Formula & experiment & Theory & Lattice parameter a [Å] \\
\hline
double perovskite barium zinc tungstate & a = 8.116 Å & HSE06 & 8.120 \\